First-principles data

crystal & space group & method & remark & result & lab value \\
\hline
Cu$_{2}$MgSiSeS$_{3}$ & Cm, monoclinic & r²SCAN & - & r2SCAN-BTE κ$_{l}$ ∥ a at room temperature 5.53 W/m·K; κ$_{L}$ along b at room temperature (r2SCAN, phonon BTE) 5.64 W/m·K; κ$_{L}$ along c at room temperature (r2SCAN-BTE) 5.23 W/m·K; thermal-conductivity-weighted median phonon mean free path at room temperature from r2SCAN BTE calculations 136.4 nm; average LTC at room temperature excluding isotope scattering, from r2SCAN Boltzmann transport calculations 5.38 W/m·K; four-phonon (4ph) share of scattering among the phonons responsible for heat transport at room temperature from the Peierls–Boltzmann equation in r2SCAN 12.5 % & - \\
zircon-type CeSiO$_{4}$ & - & r²SCAN & - & r2SCAN-BTE κ$_{l}$ ∥ a at room temperature 10.29 W/m·K; κ$_{L}$ along b at room temperature (r2SCAN, phonon BTE) 10.29 W/m·K; κ$_{L}$ along c at room temperature (r2SCAN-BTE) 13.01 W/m·K; thermal-conductivity-weighted median phonon mean free path at room temperature from r2SCAN BTE calculations 37.1 nm; average LTC at room temperature excluding isotope scattering, from r2SCAN Boltzmann transport calculations 11.24 W/m·K; four-phonon (4ph) share of scattering among the phonons responsible for heat transport at room temperature from the Peierls–Boltzmann equation in r2SCAN 5.0 % & - \\
CaZr(BO$_{3}$)$_{2}$ & R$\bar{3}$, rhombohedral & r²SCAN & - & r2SCAN-BTE κ$_{l}$ ∥ a at room temperature 7.94 W/m·K; κ$_{L}$ along b at room temperature (r2SCAN, phonon BTE) 7.94 W/m·K; κ$_{L}$ along c at room temperature (r2SCAN-BTE) 5.11 W/m·K; thermal-conductivity-weighted median phonon mean free path at room temperature from r2SCAN BTE calculations 23.6 nm; average LTC at room temperature excluding isotope scattering, from r2SCAN Boltzmann transport calculations 7.14 W/m·K; four-phonon (4ph) share of scattering among the phonons responsible for heat transport at room temperature from the Peierls–Boltzmann equation in r2SCAN 5.3 % & - \\
rhombohedral BaTiO$_{3}$ & - & r²SCAN & - & r2SCAN-BTE κ$_{l}$ ∥ a at room temperature 7.53 W/m·K; κ$_{L}$ along b at room temperature (r2SCAN, phonon BTE) 7.53 W/m·K; κ$_{L}$ along c at room temperature (r2SCAN-BTE) 6.95 W/m·K; thermal-conductivity-weighted median phonon mean free path at room temperature from r2SCAN BTE calculations 30.6 nm; average LTC at room temperature excluding isotope scattering, from r2SCAN Boltzmann transport calculations 7.37 W/m·K; four-phonon (4ph) share of scattering among the phonons responsible for heat transport at room temperature from the Peierls–Boltzmann equation in r2SCAN 6.2 % & BaTiO3 (P4mm): thermal conductivity 5 W/(m K) (single crystal, in the basal plane, 300 K, steady state), thermal conductivity 2.6 W/(m K) (single crystal, along c, 295 K, frequency-domain thermoreflectance) \\
CaZnO2 & R-3m & r²SCAN & - & r2SCAN-BTE κ$_{l}$ ∥ a at room temperature 4.45 W/m·K; κ$_{L}$ along b at room temperature (r2SCAN, phonon BTE) 4.45 W/m·K; κ$_{L}$ along c at room temperature (r2SCAN-BTE) 3.26 W/m·K; thermal-conductivity-weighted median phonon mean free path at room temperature from r2SCAN BTE calculations 2.9 nm; average LTC at room temperature excluding isotope scattering, from r2SCAN Boltzmann transport calculations 4.08 W/m·K; four-phonon (4ph) share of scattering among the phonons responsible for heat transport at room temperature from the Peierls–Boltzmann equation in r2SCAN 22.0 % & - \\
Mg2HgCdS4 & I-42m & r2SCAN+rVV10 & - & r2SCAN-BTE κ$_{l}$ ∥ a at room temperature 4.33 W/m·K; κ$_{L}$ along b at room temperature (r2SCAN, phonon BTE) 4.33 W/m·K; κ$_{L}$ along c at room temperature (r2SCAN-BTE) 1.90 W/m·K; thermal-conductivity-weighted median phonon mean free path at room temperature from r2SCAN BTE calculations 14.4 nm; average LTC at room temperature excluding isotope scattering, from r2SCAN Boltzmann transport calculations 3.58 W/m·K; four-phonon (4ph) share of scattering among the phonons responsible for heat transport at room temperature from the Peierls–Boltzmann equation in r2SCAN 25.0 % & - \\
RbV$_{3}$O$_{8}$ & P2$_{1}$/m, monoclinic & r²SCAN & - & r2SCAN-BTE κ$_{l}$ ∥ a at room temperature 2.01 W/m·K; κ$_{L}$ along b at room temperature (r2SCAN, phonon BTE) 1.67 W/m·K; κ$_{L}$ along c at room temperature (r2SCAN-BTE) 0.77 W/m·K; thermal-conductivity-weighted median phonon mean free path at room temperature from r2SCAN BTE calculations 4.3 nm; average LTC at room temperature excluding isotope scattering, from r2SCAN Boltzmann transport calculations 1.50 W/m·K; four-phonon (4ph) share of scattering among the phonons responsible for heat transport at room temperature from the Peierls–Boltzmann equation in r2SCAN 11.0 % & - \\
Sc$_{2}$S$_{3}$ & Fddd, orthorhombic & r2SCAN+rVV10 & - & r2SCAN-BTE κ$_{l}$ ∥ a at room temperature 6.10 W/m·K; κ$_{L}$ along b at room temperature (r2SCAN, phonon BTE) 5.88 W/m·K; κ$_{L}$ along c at room temperature (r2SCAN-BTE) 5.65 W/m·K; thermal-conductivity-weighted median phonon mean free path at room temperature from r2SCAN BTE calculations 61.9 nm; average LTC at room temperature excluding isotope scattering, from r2SCAN Boltzmann transport calculations 5.90 W/m·K; four-phonon (4ph) share of scattering among the phonons responsible for heat transport at room temperature from the Peierls–Boltzmann equation in r2SCAN 3.5 % & - \\
ZnAlAsSe & R3m, rhombohedral & r²SCAN & - & r2SCAN-BTE κ$_{l}$ ∥ a at room temperature 19.31 W/m·K; κ$_{L}$ along b at room temperature (r2SCAN, phonon BTE) 19.31 W/m·K; κ$_{L}$ along c at room temperature (r2SCAN-BTE) 15.99 W/m·K; thermal-conductivity-weighted median phonon mean free path at room temperature from r2SCAN BTE calculations 96.7 nm; average LTC at room temperature excluding isotope scattering, from r2SCAN Boltzmann transport calculations 19.03 W/m·K; four-phonon (4ph) share of scattering among the phonons responsible for heat transport at room temperature from the Peierls–Boltzmann equation in r2SCAN 11.3 % & - \\
Sr$_{2}$Sc$_{2}$Sn$_{2}$O & I4/mmm, tetragonal & r²SCAN & without scattering by electrons; metallic, and in good metals electrons carry most of the heat; the lattice part leaves out scattering by electrons, so may be too high & r2SCAN-BTE κ$_{l}$ ∥ a at room temperature 6.08 W/m·K; κ$_{L}$ along b at room temperature (r2SCAN, phonon BTE) 6.08 W/m·K; κ$_{L}$ along c at room temperature (r2SCAN-BTE) 1.87 W/m·K; average LTC at room temperature excluding isotope scattering, from r2SCAN Boltzmann transport calculations 4.75 W/m·K; largest eigenvalue of κ$_{lat}$ (r2SCAN, phonon BTE, T = 300 K) 6.08 W/m·K & - \\
kyanite (Al$_{2}$SiO$_{5}$) & - & r2SCAN+rVV10 & - & r2SCAN-BTE κ$_{l}$ ∥ a at room temperature 26.73 W/m·K; κ$_{L}$ along b at room temperature (r2SCAN, phonon BTE) 23.81 W/m·K; κ$_{L}$ along c at room temperature (r2SCAN-BTE) 26.13 W/m·K; thermal-conductivity-weighted median phonon mean free path at room temperature from r2SCAN BTE calculations 95.9 nm; average LTC at room temperature excluding isotope scattering, from r2SCAN Boltzmann transport calculations 25.57 W/m·K; four-phonon (4ph) share of scattering among the phonons responsible for heat transport at room temperature from the Peierls–Boltzmann equation in r2SCAN 1.9 % & thermal conductivity 14.2 W/(m K) (kyanite, polycrystal, 298 K) \\
Sn$_{5}$O$_{6}$ & P2$_{1}$/c, monoclinic & r2SCAN+rVV10 & - & r2SCAN-BTE κ$_{l}$ ∥ a at room temperature 1.50 W/m·K; κ$_{L}$ along b at room temperature (r2SCAN, phonon BTE) 4.84 W/m·K; κ$_{L}$ along c at room temperature (r2SCAN-BTE) 6.38 W/m·K; thermal-conductivity-weighted median phonon mean free path at room temperature from r2SCAN BTE calculations 43.9 nm; average LTC at room temperature excluding isotope scattering, from r2SCAN Boltzmann transport calculations 4.30 W/m·K; four-phonon (4ph) share of scattering among the phonons responsible for heat transport at room temperature from the Peierls–Boltzmann equation in r2SCAN 8.8 % & - \\